| Formula | Symmetry | Method | Result | experiment |
|---|---|---|---|---|
| Au2ZrCl6 | #87 | r²SCAN+rVV10 | calculated lowest direct bandgap 2.13 eV | - |
| NaLuO2 | R-3m | hybrid DFT (HSE06) | calculated lowest direct bandgap 5.58 eV | - |
| PbSbO3Cl | #148 | HSE06+D3 | calculated lowest direct bandgap 4.12 eV; calculated density 5.96 g/cc; E_hull (compound itself excluded from the hull) 50 meV atom⁻¹ | - |
| LaOBr | #129 | DFT (r2SCAN) | calculated lowest direct bandgap 4.29 eV | band gap = 5.35 eV (powder, diffuse reflectance) |
| Pb2MgTeO6 | R-3 | hybrid DFT (HSE06) | calculated lowest direct bandgap 4.34 eV | - |
| BaZnBr4 | #88 | r²SCAN+rVV10 | calculated lowest direct bandgap 4.22 eV | - |
| Y2HfTe5 | #12 | hybrid DFT (HSE06) | calculated lowest direct bandgap 1.09 eV | - |
| RbAuCl3 | #12 | hybrid DFT (HSE06) | calculated lowest direct bandgap 2.33 eV; calculated density 3.93 g/cc; E_hull (compound itself excluded from the hull) -7 meV atom⁻¹ | - |
| BaAs4O6Te | #191 | hybrid DFT (HSE06) | calculated lowest direct bandgap 2.16 eV | - |
| Na2CdSiO4 | #7 | hybrid DFT (HSE06) | calculated lowest direct bandgap 4.27 eV | - |
| Th3O4NF | #156 | hybrid DFT (HSE06) | calculated lowest direct bandgap 4.43 eV; calculated density 9.90 g/cc; E_hull (compound itself excluded from the hull) 29 meV atom⁻¹ | - |
| CsBaAs | #129 | hybrid DFT (HSE06) | calculated lowest direct bandgap 1.52 eV | - |
| UO2Br2 | #53 | hybrid DFT (HSE06) | calculated lowest direct bandgap 3.22 eV | - |
| vacancy-ordered double perovskite K2PdCl6 | - | HSE06+D3 | calculated lowest direct bandgap 2.28 eV; calculated density 2.99 g/cc; E_hull (compound itself excluded from the hull) -68 meV atom⁻¹ | - |
| PbSiF6 | #166 | HSE06+D3 | calculated lowest direct bandgap 7.94 eV; calculated density 6.02 g/cc; E_hull (compound itself excluded from the hull) -53 meV atom⁻¹ | - |
| TlLuS2 | #166 | hybrid DFT (HSE06) | calculated lowest direct bandgap 3.25 eV | - |